Calculated properties

Task: estimate the r²SCAN+SOC result for substitutional La on the Sc site (12-fold site) in Sc3AsTe [P2_1/m] (1 in 18).
Answer: DOS near EF (about ±0.4 eV) 0.763 states/eV per atom

Task: estimate the r2SCAN result for substitutional Ge on the In site in In2HfSiO7 [Cm] (1 in 6).
Answer: substitutional energy 2.25 eV

Q: What does rVV10 give for an ultrathin sheet of Nb3SBr7 [P3m1] (2 layers) (remark: doubtful)?
A: The ionisation energy is 6.02 eV.

Task: estimate the HSE06 result for ScIrCoIn [F-43m].
Answer: DOS near EF (about ±0.2 eV) 0.149 states/eV per atom

Task: estimate the LDA result for Ti3Ni2Si4 [C2/m] (remark: doubtful: it includes the strain energy of another functional's geometry).
Answer: ΔEf -0.77 eV/atom

Task: estimate the PBEsol result for substitutional Ni on the Co site in CoIn5 [I4/mcm] (1 in 4).
Answer: DOS near EF (about ±0.4 eV) 0.490 states/eV per atom

Task: estimate the rMS-RPBEl result for substitutional Cd on the Au site in CaAu2In [Fm-3m] (1 in 16) (remark: doubtful: it includes the strain energy of another functional's geometry).
Answer: substitutional energy 0.56 eV

Task: estimate the OFR2 result for Ta5Ge [Cmmm].
Answer: DOS near EF (about ±0.4 eV) 0.790 states/eV per atom

Q: What does LDA give for substitutional P on the As site (next to 4 Al) in GaAl3N2As2 [P3m1] (1 in 8)?
A: The DOS near EF (about ±0.4 eV) is 0.111 states/eV per atom.

Task: estimate the BEEF-vdW result for substitutional Mo on the Ti site (site 2 of 3) in Ti3WAl2C2 [P3m1] (1 in 12).
Answer: DOS near EF (about ±0.4 eV) 0.438 states/eV per atom

Task: estimate the HSE06 result for a neutral Mo vacancy in TaMo2Si6 [C222] (36-atom cell).
Answer: DOS near EF (about ±0.4 eV) 0.242 states/eV per atom

Q: What does r2SCAN give for TlSbTe2 [C2/m]?
A: The V/N is 34.2 Å^3/atom.
Experiment gives TlSbTe2 (R-3m) a volume of 32.93 Å³/atom (diffraction).

Task: estimate the vdW-DF3-opt1 result for TaNb4V2N7 [P-6m2].
Answer: ΔEf -1.39 eV/atom

Task: estimate the WC result for a Na3BrI2(110) slab [I4/mmm] (6.3 Å film).
Answer: calculated Eg 3.95 eV

Q: What does r²SCAN+rVV10 give for SrNiGe3 [I4mm]?
A: The DOS near EF (about ±0.4 eV) is 0.320 states/eV per atom.

Task: estimate the PBEsol result for Nb4WC2N3 [P3m1].
Answer: C33 758.5 GPa, C44 168.3 GPa and Poisson's ratio (Voigt–Reuss–Hill average) 0.254

Task: estimate the r²SCAN+SOC result for the neutral C interstitial in Ta3W13 [Amm2] (32-atom cell, Ta-rich) (remark: doubtful: it includes the strain energy of another functional's geometry).
Answer: formation energy E_f 1.17 eV

Task: estimate the PBEsol result for strontium metavanadate (SrV2O6) [C2/c].
Answer: lowest zone-center optical phonon frequency (negative if imaginary) 27.03 1/cm

Task: estimate the SevenNet-l3i5 (machine-learned potential) result for a MnGe4Se5(110) slab [I4] (12.3 Å film).
Answer: surface energy per unit area 0.11 J/m^2

Q: What does HISS give for the (110) surface of Tl2ReCl2Br4 [C2/m] (11.5 Å film) (remark: not the ground state)?
A: The electron affinity is 4.10 eV.

Q: What does r2SCAN give for substitutional I on the Br site (site 1 of 2) in Ag2SnGeBr6 [R3] (1 in 18)?
A: The cell parameter a is 7.406 Å, the unit cell dimension c is 20.60 Å, the avg. dopant–NN distance (4 neighbors) is 3.085 Å and the relative variation of the volume per atom is 0.848 %.

Task: estimate the r2SCAN result for Mg3Rh2NiIn3 [P-62m].
Answer: ΔEf -0.34 eV/atom

Q: What does PBEsol give for FePt2 [P6_3/mmc]?
A: The V/N is 14.2 Å^3/atom.

Q: What does HSE12 give for an Al2AsSb(11-20) slab [P3m1] (10.4 Å film)?
A: The ionisation energy is 5.52 eV.

Q: What does HSE06 give for a neutral Tl vacancy (site 2 of 2) in NaTl3Br4 [Cmmm] (32-atom cell)?
A: The calculated energy separation between the highest filled and lowest empty states is 0.000 eV.

Task: estimate the DD-RSH-CAM result for a neutral Se-on-S antisite defect (site 1 of 2) in Cd3SSeTe [Pm] (24-atom cell).
Answer: calculated largest energy gap near the Fermi level 1.551 eV and calculated energy separation between the highest filled and lowest empty states 1.551 eV

Task: estimate the HSE06 result for substitutional Sb on the Si site (site 4 of 4) in Co5Ni3Si4 [Pm] (1 in 8).
Answer: substitutional energy 2.01 eV

Q: What does PBEsol give for a neutral Mg-on-Y antisite defect (6-fold site) in MgY2O4 [Imma] (28-atom cell) (remark: doubtful: the moment doesn't fit the electron count, so bands are partly filled on this k-mesh)?
A: The net magnetic moment of the simulation cell (spin only) is 0.863 Bohr magnetons and the largest on-site spin moment is 0.084 Bohr magnetons.

Task: estimate the r²SCAN+rVV10 result for the (010) face of silver permanganate (AgMnO4) [P2_1/c] (4.2 Å film) (remark: doubtful: it includes the strain energy of another functional's geometry).
Answer: surface energy per unit area 0.38 J/m^2

Task: estimate the DD-PBE0 result for Mg2CdHgTe4 [P3m1].
Answer: calculated largest energy gap near the Fermi level 1.335 eV and calculated energy separation between the highest filled and lowest empty states 1.335 eV

Task: estimate the HSE06 result for substitutional Pb on the Ga site in Ag2Ga2S3Te [C2] (1 in 8) (remark: doubtful: it includes the strain energy of another functional's geometry).
Answer: substitutional energy 1.93 eV

Task: estimate the HISS result for a Fe2Co3Ni4(001) slab [C2/m] (10.5 Å film) (remark: doubtful: the run may have ended in a false, metastable or unconverged electronic or spin state).
Answer: work function Φ 4.46 eV